orthorhombic zirconium ruthenium aluminum carbide (Zr2Ru9AlC3) (space group Pmmm, orthorhombic)
functional: DFT-r2SCAN
bulk modulus: 274 GPa

orthorhombic thallium barium iodide (TlBaI3) (space group Pnma, orthorhombic)
functional: r²SCAN+U ΔSCF, scaled to measurement
estimated energy of Ce³⁺'s lowest 4f-5d absorption: 3.27 eV

orthorhombic silver mercury vanadium oxide (AgHgVO4) (space group Imma, orthorhombic)
functional: DFT-r2SCAN
shear modulus: 18 GPa
Young's modulus: 50 GPa

orthorhombic niobium oxide (Nb4O5) (space group Cmmm, orthorhombic)
functional: DFT-r2SCAN
shear modulus: 116 GPa
Young's modulus: 297 GPa

SrLaMnAlO6 (space group F-43m)
functional: r²SCAN+rVV10
bulk modulus: 201 GPa

orthorhombic NiRu intermetallic (space group Pmmn, orthorhombic)
functional: DFT-r2SCAN
volume: 12.1 Å³/atom

Y2GaSn (space group P21/m), (20-1) surface
functional: DFT-PBEsol
surface energy: 1.18 J/m2

Gd7TaV7O29(BO3) (space group Cm)
functional: DFT-HSE06
formation energy: -3.02 eV/atom

monoclinic lanthanum tantalum oxide (LaTaO4) (space group C2/c, monoclinic), (010) facet, against: SiC
functional: band alignment (HSE06, as a correction to r²SCAN)
barrier for electrons from cubic SiC by HSE06: 2.13 eV
barrier for holes from cubic SiC by HSE06: 1.33 eV
limiting barrier from cubic SiC by HSE06 at the most stable face: 1.33 eV

Zr2Fe3Ni (space group P-43m)
functional: DFT-r2SCAN
volume: 14.6 Å³/atom

NaBiTi2O6 (space group I4mm)
functional: a fit to the RPA's screening (on r²SCAN's bands)
inverse range of the screening: 1.36 Å⁻¹

Ti8C4H (space group R-3m)
functional: DFT-r2SCAN
volume: 12.3 Å³/atom

monoclinic B2 Ca1 N2 Ni2 Sr1 (space group P21/m, monoclinic)
functional: r²SCAN+rVV10
bulk modulus: 130 GPa

trigonal Bi1 Ga1 O6 Te1(2-1-12) surface (space group P312, trigonal)
functional: DFT-r2SCAN
surface energy: 0.99 J/m2

tetragonal Ag1 Ga1 Hg1 Se4 Zn1 (space group I-4, tetragonal)
functional: r²SCAN+rVV10
volume: 24.9 Å³/atom

monoclinic Pt2 Sb1 Te3 (space group C2/m, monoclinic)
functional: DFT-r2SCAN
volume: 25.3 Å³/atom

orthorhombic manganese aluminum oxide (MnAl2O5) (space group Cmcm, orthorhombic)
functional: DFT-r2SCAN
volume: 9.8 Å³/atom

Ti2Ta2Nb3B4C4 (space group Immm)
functional: DFT-r2SCAN
net magnetic moment: 0.00 μB/atom

trigonal Al1 Cl1 Sc1 Te3 (space group P-3m1, trigonal)
functional: r²SCAN+D4
net magnetic moment: 0.00 μB/atom

KNa2Ge3S6 (space group P-1)
functional: DFT-HSE06
formation energy: -0.81 eV/atom

triclinic Hf4 O37 S1 Zr16 (space group P1, triclinic)
functional: DD-r²SCANH with spin-orbit coupling
excess of the least direct gap over the band gap by DD-r2SCANH: 0.02 eV

wulfenite (PbMoO4)
functional: DFT-HSE06
formation energy: -1.78 eV/atom
measured: formation enthalpy = -1060 kJ/mol (solution calorimetry)

Rb6BaCa4Zr3O14 (space group C2)
functional: DFT-r2SCAN
volume: 16.2 Å³/atom

Ca2AsI (space group R-3m)
functional: DFT-r2SCAN
density: 3.77 g/cm³
energy above competing phases: -45 meV/atom
cohesive energy: 3.72 eV/atom